First-principles data

[DFT-PBEsol] PdSi₃Sr (space group I4mm, tetragonal): in-plane ρλ product = 12.93 10⁻¹⁶ Ω m², c-axis resistivity scaling figure of merit (ρ0λ) = 21.63 10⁻¹⁶ Ω m², Hill-averaged Poisson ratio = 0.292, longitudinal acoustic velocity (polycrystalline average) = 5.608 km/s, aggregate shear-wave velocity VS = 3.042 km/s, Debye temperature from elastic constants = 384.2 K [measured: Debye temperature 359 K (polycrystal, calorimetric, low-temperature heat capacity)]
[DFT-HSE06] B₂HfPbS₆ (space group R3̄, rhombohedral): formation energy from the elements = -0.78 eV/atom
[DFT-PBEsol] Al4PAs2Sb (space group Pmm2) (remark: doubtful): static dielectric constant ε0 = 12.0
[DFT-PBEsol] Mg₂PbS₂Se₂Sn (space group Cm, monoclinic), under uniaxial strain of -2% in the [001] direction (remark: doubtful): static dielectric constant ε0 = 51.7
[DFT-PBEsol] CuBTe2 (space group I-42d): C13 = 60.12 GPa, C33 = 115.0 GPa, C44 = 57.67 GPa, Hill-averaged Poisson ratio = 0.262, longitudinal acoustic velocity (polycrystalline average) = 4.641 km/s, aggregate shear-wave velocity VS = 2.634 km/s
[EAM (force field)] Ag₂Au₃ (space group C2/m, monoclinic): bulk elastic modulus = 142 GPa
[DFT-HSE06] spinel CdAl2O4 (space group Fd-3m), +4.5% shear strain between [110] and [001]: calculated bandgap energy = 4.26 eV
[r2SCAN+SOC] CuFeN (space group P4/nmm, tetragonal), under an applied pressure of 12 GPa: magnetic moment = 1.13 μ_B/atom